Calculated properties

When CoSi (Pnma, #62) (+1% strain applied along the [010] axis) is calculated with r2SCAN, the unit-cell parameter a is 5.236 Å, the lattice parameter b is 2.921 Å, the c is 5.963 Å, the mass density is 6.336 g/cm3, the nearest-neighbor distance averaged over all atoms is 2.265 Å and the minimum first-shell distance around Co is 2.265 Å. In the lab, unstrained CoSi (cubic, P213) shows a density of 6.6 g/cm³.
When Pb4SSe2Te (R3m, #160) is calculated with r2SCAN, the unit-cell parameter a is 4.395 Å, the c is 43.01 Å, the mass density is 7.936 g/cm3 and the nearest-neighbor distance averaged over all atoms is 3.077 Å.
We ran r2SCAN on AgPdO2 (P63/mmc, #194) and found that its unit-cell parameter a is 3.158 Å, its c is 12.46 Å, its mass density is 7.598 g/cm3 and its nearest-neighbor distance averaged over all atoms is 2.091 Å.
When Ta2CaO6 (C2/m, #12) is calculated with PBEsol (remark: doubtful), the unit-cell parameter a is 9.962 Å.
We ran r2SCAN on PtLiRbF6 (P312, #149) and found that its unit-cell parameter a is 5.246 Å, its c is 6.219 Å, its mass density is 4.498 g/cm3 and its nearest-neighbor distance averaged over all atoms is 2.050 Å.
We ran r2SCAN on CuNiLaCa (Amm2, #38) and found that its unit-cell parameter a is 4.136 Å, its lattice parameter b is 4.010 Å, its c is 11.20 Å, its mass density is 5.386 g/cm3, its nearest-neighbor distance averaged over all atoms is 2.760 Å and its minimum first-shell distance around Ni is 2.525 Å.
We ran r2SCAN on Nb2TiBaO8 (P-3m1, #164) (-1.5% strain applied along the [11-20] axis) and found that its unit-cell parameter a is 5.788 Å, its c is 7.071 Å, its mass density is 4.087 g/cm3, its nearest-neighbor distance averaged over all atoms is 1.920 Å, its minimum first-shell distance around Ti is 1.940 Å and its distance from Ti to its farthest first-shell neighbor is 1.947 Å.
When In2Si2O7 (C2/m) (-2% uniaxial strain along [001]) is calculated with HSE06, the unit-cell parameter a is 6.667 Å, the lattice parameter b is 8.715 Å, the c is 4.621 Å, the mass density is 5.046 g/cm3, the nearest-neighbor distance averaged over all atoms is 1.712 Å and the minimum first-shell distance around O is 1.608 Å. Experimentally, In2Si2O7 (C2/m) has a = 6.626, b = 8.604, c = 4.707 Å (single crystal, 300 K, single-crystal X-ray diffraction, on the paper's own axes). Experimentally, unstrained In2Si2O7 (C2/m) has a density of 5112 kg/m³.
When La2SeO5 (Aem2, #39) is calculated with r2SCAN, the unit-cell parameter a is 11.24 Å, the lattice parameter b is 16.71 Å, the c is 5.720 Å, the mass density is 5.401 g/cm3, the nearest-neighbor distance averaged over all atoms is 1.984 Å and the minimum first-shell distance around O is 1.690 Å.
When AlBN2 (Pm, #6) (+1% strain applied along the [100] axis) is calculated with r2SCAN+rVV10, the unit-cell parameter a is 3.158 Å, the lattice parameter b is 2.781 Å, the c is 4.431 Å, the mass density is 2.874 g/cm3, the nearest-neighbor distance averaged over all atoms is 1.528 Å and the minimum first-shell distance around N is 1.369 Å.
When Sn3O4 (P21/c, #14) is calculated with r2SCAN+rVV10, the unit-cell parameter a is 8.146 Å, the lattice parameter b is 4.844 Å, the c is 5.751 Å, the mass density is 6.172 g/cm3, the nearest-neighbor distance averaged over all atoms is 2.065 Å and the interaxial angle β in the conventional cell is 94.88 degrees.
When CrRh2 (P63/mmc) (-1% biaxial strain in the (11-20) plane) is calculated with r2SCAN, the unit-cell parameter a is 2.636 Å, the c is 12.69 Å, the mass density is 11.12 g/cm3, the nearest-neighbor distance averaged over all atoms is 2.505 Å, the minimum first-shell distance around Cr is 2.505 Å and the distance from Cr to its farthest first-shell neighbor is 2.668 Å.